First-principles data

When the silver zinc chloride AgZnCl3 in C2/c is calculated with the Bethe-Salpeter equation (on r²SCAN's bands), the Eb^BSE (lowest singlet exciton) is 0.475 eV and the E(first non-dark singlet) − E(S1) is 165 meV.
When lithium zirconium nitride (Li2ZrN2) in P-3m1 is calculated with HSE06, on the structure from r²SCAN, the ion-clamped dielectric constant from the HSE06 hybrid functional is 6.34.
We ran r²SCAN+rVV10 on double perovskite Ca2InTaO6 and found that its magnetic moment is 0.00 μB per atom.
We ran Boltzmann equation in r²SCAN+U on YMnFeO5 in Pbam and found that its wave-like tunneling fraction of the lattice thermal conductivity at 300 K from the Boltzmann transport equation with r2SCAN+U is 5.43 % and its mean phonon Γ/ω at 300 K (r2SCAN+U BTE) is 1.41 %.
When the (11-21) face of lanthanum gold silicide LaAu3Si2 in P6/mmm is calculated with r2SCAN meta-GGA (remark: perhaps lowered by a distortion), the E_surf is 0.62 J/m2.
When the (101) surface of Er3TlS in Pnma is calculated with r2SCAN meta-GGA, the E_surf is 1.13 J/m2.
We ran r2SCAN meta-GGA on NbVGeC in P-3m1 and found that its magnetic moment is 0.00 μB per atom.
We ran DFT (PBEsol) on Nb5N6 in P63/mcm and found that its electrical resistivity at 300 K is 106.1 uOhm cm.
When the lithium chromium titanium oxide Li4Cr5Ti3O16 in P2 is calculated with r²SCAN+U, the computed direct band gap is 0.39 eV.
We ran r²SCAN+rVV10 on Pr2BiN in P4/nmm and found that its modulus of rigidity is 25 GPa and its Young modulus is 67 GPa.
When magnesium orthogermanate (Mg2GeO4) in P4_122 (NM calculation) is calculated with r2SCAN meta-GGA, the volume per atom is 10.3 Å^3/atom. Experimentally, Mg2GeO4 (Fd-3m) has a volume of 10.01 Å³/atom (diffraction).
When Ho3NTe3 in Pnma is calculated with HSE06 hybrid DFT (remark: 4f levels left out), the computed direct band gap is 0.94 eV.